DFT results

When rhombohedral NaInS₂ in R3̄m is calculated with PBEsol, the cell volume per atom is 20.7 Å³/atom. In experiments on it, the volume is 20.76 Å³/atom (diffraction).
We ran HSE06 on Na2CsNbO4 in I-42m (-2% biaxial strain in the (001) plane) and found that its cell volume per atom is 17.9 Å³/atom.
When tetragonal plumbic oxide (PbO₂) in I4/m (-4.5% [110] uniaxial strain, lateral dimensions fixed) is calculated with CHGNet 0.3.0 (machine-learned potential), the lowest optical-branch frequency at the BZ center (negative for an imaginary mode) is 53.06 cm-1.
When orthorhombic BaCa₃Be₂N₄ in Amm2 is calculated with HSE06, the mean nearest-neighbour (NN) distance of calcium for a coordination number of 5 is 2.606 angstrom.